compound  space group  system  functional  remark  result  experimental value
hexagonal GaAlSe2  P-6m2, No. 187  -  DD-r2SCANH  -  computed smallest direct gap 2.729 eV; median energy of the optical transitions 6.389 eV  -
Pb2Hg2SSe3  P3m1  -  HSE12  -  computed smallest direct gap 1.333 eV  -
RbYbSe2  R-3m  -1% biaxial strain in the (0001) plane  HSE06  4f levels left out  computed smallest direct gap 3.515 eV; energy relative to the unstrained cell 1.619 meV/atom; mean in-plane stress, positive in tension -0.899 GPa  -
orthorhombic Zr3HfO8  Pmm2, No. 25  +1.5% shear strain between [100] and [010]  HSE06@PBE  -  computed smallest direct gap 6.217 eV  -
ScInAl2N4  Cmmm  at 3 GPa  PBEsol  -  computed smallest direct gap 2.552 eV  -
monoclinic In2Se3S2  Cm, No. 8  -  HSE06+D3(BJ)  -  computed smallest direct gap 1.843 eV  -
monoclinic C4H3ClN2  P2_1/c, No. 14  -  HSE06+D3(BJ)  -  computed smallest direct gap 4.778 eV  -
rhombohedral Cd3ZnSe4  R3m, No. 160  -  GW (G0W0 from r2SCAN)  -  computed smallest direct gap 1.610 eV  -
Na2SO4  Cmcm  -  PBEsol  -  computed smallest direct gap 5.279 eV  -
monoclinic YAgTe2  C2/m, No. 12  -  DD-RSH-CAM  -  computed smallest direct gap 1.756 eV  -
rhombohedral MgZnO2  R-3m, No. 166  -  WC  -  computed smallest direct gap 2.921 eV  MgZnO2 (alloy, P63mc): band gap 4.5 eV (film)
tetragonal SnHgZn2S4  I-42m, No. 121  -  HSE06  -  computed smallest direct gap 2.230 eV; hole mass (harmonic mean over directions) 1.327 m_e  -